First-principles data

Task: estimate the PBEsol+D3(BJ) result for cubic PbCuSb (P2<sub>1</sub>3).
Answer: atomic volume 22 A^3/atom

Task: estimate the rev-vdW-DF2 result for monoclinic SnHfSe<sub>2</sub>Te<sub>2</sub> (C2/m) ((100) biaxial strain, ε = +2%).
Answer: atomic volume 30 A^3/atom

Task: estimate the PET-OMat-S (machine-learned potential) result for monoclinic Nb<sub>7</sub>TaHf (Cm).
Answer: atomic volume 19 A^3/atom

Task: estimate the r²SCAN+SOC result for Au3Pt (I4/mmm).
Answer: atomic volume 17 A^3/atom

Task: estimate the PET-OMAD-S (machine-learned potential) result for orthorhombic AlInMg<sub>6</sub> (Amm2).
Answer: atomic volume 21 A^3/atom

Q: What does DFT-HSE06 give for monoclinic AlGa<sub>3</sub>N<sub>3</sub>As (Cm)?
A: The atomic volume is 13 A^3/atom.

Task: estimate the MACE-MPA-0 (machine-learned potential) result for monoclinic Fe<sub>4</sub>MgCaO<sub>6</sub> (C2/m).
Answer: atomic volume 11 A^3/atom

Task: estimate the DFT-r2SCAN result for rhombohedral AlSc<sub>2</sub>Y<sub>2</sub>N<sub>5</sub> (R3m) (uniaxially strained by +1% along [1-100]).
Answer: atomic volume 12 A^3/atom

Q: What does PET-OMat-S (machine-learned potential) give for triclinic GaInCu<sub>2</sub>SeTe<sub>3</sub> (P1) (at 6 GPa)?
A: The atomic volume is 26 A^3/atom.

Task: estimate the DFT-HSE06 result for cubic Ag<sub>7</sub>Ir (Fm-3m) ((001) biaxial strain, ε = +3%).
Answer: atomic volume 17 A^3/atom

Task: estimate the DFT-PBEsol result for tetragonal Al<sub>2</sub>Pd<sub>3</sub>NiMg<sub>2</sub> (I4mm).
Answer: atomic volume 14 A^3/atom

Task: estimate the DFT-HSE06 result for ZrZn2 (P63/mmc).
Answer: atomic volume 17 A^3/atom
In experiments on ZrZn2 (Fd-3m), the volume is 16.86 Å³/atom (diffraction).

Task: estimate the DFT-PBEsol result for hexagonal ZnTe (P6<sub>3</sub>mc) (at 2 GPa).
Answer: atomic volume 27 A^3/atom
When ZnTe (F-43m) at ambient pressure is measured, the volume is 28.22 Å³/atom (diffraction).

Q: What does MACE-MPA-0 (machine-learned potential) give for rhombohedral Ga<sub>2</sub>Bi<sub>2</sub>SrO<sub>7</sub> (R32)?
A: The atomic volume is 18 A^3/atom.

Q: What does DFT-HSE06 give for tetragonal HgW<sub>8</sub> (I4/mmm) (uniaxially strained by +3.6% along [001])?
A: The atomic volume is 16 A^3/atom.

Task: estimate the DFT-r2SCAN result for cubic MoLiRb<sub>2</sub>F<sub>6</sub> (Fm-3m).
Answer: atomic volume 14 A^3/atom

Q: What does r²SCAN+D3(BJ) give for trigonal Zn<sub>3</sub>MgSe<sub>2</sub>Te<sub>2</sub> (P3m1)?
A: The atomic volume is 26 A^3/atom.

Q: What does DFT-PBEsol give for cubic AlRu<sub>7</sub> (Fm-3m)?
A: The atomic volume is 13 A^3/atom.

Task: estimate the DFT-PBEsol result for NaCaSeCl (R3m).
Answer: atomic volume 25 A^3/atom

Q: What does DFT-PBEsol give for monoclinic Rb<sub>2</sub>CN<sub>2</sub> (C2/m)?
A: The atomic volume is 20 A^3/atom.

Task: estimate the PET-OMAD-S+D3(BJ) (machine-learned potential) result for tetragonal CdSiN<sub>2</sub> (I-42d) (at 2 GPa).
Answer: atomic volume 11 A^3/atom

Task: estimate the vdW-DF2 result for NbMoSe3Te (P3m1).
Answer: atomic volume 26 A^3/atom

Task: estimate the TPSS result for orthorhombic Zn<sub>2</sub>Mg<sub>2</sub>SSe<sub>3</sub> (Pmm2).
Answer: atomic volume 24 A^3/atom

Q: What does DFT-HSE06 give for cubic InCuPtMg (F-43m)?
A: The atomic volume is 16 A^3/atom.

Q: What does r²SCAN+D3(BJ) give for 1T-TiSe<sub>2</sub> (uniaxially strained by +3.6% along [11-20])?
A: The atomic volume is 22 A^3/atom.
As measured, unstrained TiSe2 (P-3m1) has a volume of 21.80 Å³/atom (diffraction).

Task: estimate the DFT-r2SCAN result for cubic TlLi<sub>3</sub> (Fm-3m) (at 4.5 GPa).
Answer: atomic volume 16 A^3/atom
In experiments on TlLi3 (Fm-3m) at ambient pressure, the volume is 18.55 Å³/atom (diffraction).

Task: estimate the r²SCAN+D4 result for orthorhombic BiPO<sub>4</sub> (Cmcm) (at 8 GPa).
Answer: atomic volume 12 A^3/atom
In experiments on BiPO4 (P21/m) at ambient pressure, the volume is 13.44 Å³/atom (diffraction).

Q: What does PET-OMat-S (machine-learned potential) give for rhombohedral Sn<sub>2</sub>Zn<sub>2</sub>MgSe<sub>5</sub> (R3m)?
A: The atomic volume is 23 A^3/atom.

Task: estimate the AM05 result for monoclinic Ti<sub>2</sub>MoHfSi<sub>4</sub> (Pm).
Answer: atomic volume 15 A^3/atom

Task: estimate the TM result for hexagonal Mg<sub>3</sub>Pd<sub>2</sub>Sc<sub>3</sub>Si (P-62m).
Answer: atomic volume 19 A^3/atom

Q: What does DFT-HSE06 give for orthorhombic IrHfSi<sub>2</sub> (Pmn2<sub>1</sub>)?
A: The atomic volume is 15 A^3/atom.

Q: What does DFT-PBEsol give for trigonal Sn<sub>3</sub>Mg<sub>3</sub>S<sub>4</sub>Se<sub>2</sub> (P3m1)?
A: The atomic volume is 21 A^3/atom.